Calculated properties

scheelite-type ThGeO4 (+0.75% isotropic strain within the (001) plane) was studied in DFT-r2SCAN, where its out-of-plane strain ε⊥ for the (001) orientation equals -0.761 %.
Y3VCo8 (R3m) was studied in DFT-PBE, where its average volume per atom equals 15 A^3/atom.
zinc blende LiBr was studied in PBE+D3(BJ), where its shear sound speed (polycrystalline) equals 1.429 km s⁻¹ and its Debye temperature from elastic wave velocities equals 165.2 K. As measured, LiBr (Fm-3m) has a transverse speed of sound of 2.07 km/s (at 298 K). As measured, LiBr (NaCl structure, Fm-3m) has a Debye temperature of 246.8 K (from elastic constants, zero pressure).
PdAu2In3 (R3m) (at 2 GPa) was studied in DFT-PBE, where its average volume per atom equals 22 A^3/atom.